{"formula": "PbC4F2", "sg": "P-1", "xc": "r²SCAN+rVV10", "B0 [GPa]": 94}
{"formula": "BaVS3", "sg": "P21/c", "xc": "r2SCAN meta-GGA", "average volume per atom [Å^3/atom]": 24.2, "measured": "BaVS3 (P63/mmc): volume 22.06 Å³/atom (diffraction)"}
{"formula": "Mn8CoGa", "sg": "Pmn21", "xc": "r2SCAN meta-GGA", "average volume per atom [Å^3/atom]": 14.1}
{"formula": "MgZnS2", "sg": "I-42d", "xc": "PBE0", "DFT-PBE0 energy gap Eg [eV]": 4.62}